r2SCAN meta-GGA run on CoRh7 (#225) (remark: not the ground state) finished: net spin moment = 0.49 μB per atom
HISS run on SnMn3 (#194), +3.6% [0001]/[1-100] shear strain finished: net spin moment = 2.79 μB per atom
HSE06 hybrid DFT run on FeMnSr3O7 (#65) finished: net spin moment = 0.58 μB per atom
LDA+U run on α-MnMoO4-type chromium orthovanadate, 4.5 GPa finished: net spin moment = 0.50 μB per atom
HSE06 hybrid DFT run on CsPrS2 (R-3m) finished: net spin moment = 0.50 μB per atom
WC run on MnB (Cmcm) finished: net spin moment = 0.79 μB per atom; vs expt.: saturation moment per atom 0.77 μB (10 K, vibrating-sample magnetometry)
PBEsol+SOC run on CrGeO4 (#113) finished: net spin moment = 0.33 μB per atom
r2SCAN meta-GGA run on CuSeO3 (copper(II) selenite) (#11), constrained to the AgSeO3 lattice finished: net spin moment = 0.16 μB per atom; vs expt.: unstrained CuSeO3 (Pnma): saturation moment per atom 0.16 μB (powder, SQUID magnetometry in 1 T)
HISS run on Ni3Rh2Fe3Mn2 (#123) finished: net spin moment = 2.04 μB per atom
DFT (PBEsol) run on Ga4CoSc5 (#123), (001) biaxial strain, ε = -3% finished: net spin moment = 0.05 μB per atom
DFT (PBEsol) run on Fe17Sc2 (#166) finished: net spin moment = 1.56 μB per atom
r2SCAN meta-GGA run on Co6WNb (#164), constrained to the NbWIr6 lattice finished: net spin moment = 0.80 μB per atom
DFT-LDA run on FeCoPt (P63/mmc), at 6 GPa finished: net spin moment = 1.55 μB per atom
r2SCAN meta-GGA run on Fe6Si (R-3m), spins ferromagnetic finished: net spin moment = 2.11 μB per atom
TM run on Cd3Fe4Ge (#123) finished: net spin moment = 1.06 μB per atom
DFT (PBEsol) run on CrLi2RbO4 (#121), ferromagnetic finished: net spin moment = 0.12 μB per atom
DFT (PBEsol) run on Hf2MnCo3 (R-3m), -1.5% biaxial strain in the (0001) plane finished: net spin moment = 0.37 μB per atom
DFT-LDA run on Ni3PtFe2Re4 (#99) finished: net spin moment = 0.40 μB per atom
MS2 run on RuBiK2O6 (#225), constrained to the K2NbRuO6 lattice finished: net spin moment = 0.29 μB per atom
HSE06 hybrid DFT run on AlNiCl6 (#12), (100) biaxial strain, ε = +1.5% finished: net spin moment = 0.12 μB per atom
DFT (PBEsol) run on Cu4PtCo4 (#139) finished: net spin moment = 0.75 μB per atom
BLYP run on Fe2Sb3 (#167), (0001) biaxial strain, ε = +1.5% finished: net spin moment = 0.24 μB per atom
DFT-LDA run on Co4IrTa (#216), (001) biaxial strain, ε = +0.75% finished: net spin moment = 0.61 μB per atom
HSE06 hybrid DFT run on pyrochlore Mo2Y2O7, (001) biaxial strain, ε = +2% finished: net spin moment = 0.36 μB per atom
DFT-LDA run on BaVS3 (Pm-3m) (remark: doubtful) finished: net spin moment = 0.07 μB per atom
OFR2 run on ReKBr6 (#148), (0001) plane strained biaxially by -3%, remaining dimensions unchanged finished: net spin moment = 0.25 μB per atom
DFT (PBEsol) run on NiPd2 (#62), ferromagnetic (remark: doubtful) finished: net spin moment = 0.46 μB per atom
HSE06 hybrid DFT run on CuNpAsO (#129) finished: net spin moment = 0.77 μB per atom
DFT-LDA run on Pb2ZnOsO6 (I4/m) finished: net spin moment = 0.00 μB per atom
HSE06+D3(BJ) run on C26H12Br4FeO2S12 (#15), (001) plane strained biaxially by +2%, remaining dimensions unchanged finished: net spin moment = 0.07 μB per atom
revTPSS run on RhRb3O4 (#139) finished: net spin moment = 0.25 μB per atom
DFT (PBEsol) run on Zr2Mn6B (Fm-3m) finished: net spin moment = 1.21 μB per atom